Simulation summary

crystal, space group, case, theory, Pourbaix decomposition energy at pH 7 and −0.5 V [eV per atom], "dissolved plus gaseous atom fraction on an O- and H-free basis (pH = 7, E = −0.5 V) [%]", "PBR based on oxygen-containing solid products (pH 7, −0.5 V)"
YPaAs2, P4/nmm, pH: 7, "a Pourbaix diagram (r2SCAN, with tabulated energies of ions and oxides)", 1.27, 50, 0.80